Sc2RuIn (P4/mmm): calculated and measured properties

Lattice constant c: calculated: r2SCAN meta-GGA 7.118 Å | experiment: 7.052 Å (293 K, diffraction)
Volume: calculated: BLYP 20.58 Å³/atom; DFT (PBE) 19.65 Å³/atom; PET-MAD-S 1.6 (machine-learned potential) 19.21 Å³/atom; r2SCAN+rVV10 19.1 Å³/atom; r2SCAN meta-GGA 19.33 Å³/atom; PET-OMat-S (machine-learned potential) 19.59 Å³/atom; DFT (PBEsol) 18.82 Å³/atom; LDA+SOC 18.25 Å³/atom; SG4 18.93 Å³/atom; mBEEF 19.37 Å³/atom; PET-OMAD-S (machine-learned potential) 18.7 Å³/atom; HSE06 hybrid DFT 19.21 Å³/atom; MS2 19.2 Å³/atom; r2SCAN+SOC 19.36 Å³/atom | experiment: 19.23 Å³/atom (293 K, diffraction)
Lattice constant a: calculated: r2SCAN meta-GGA 3.297 Å | experiment: 3.303 Å (293 K, diffraction)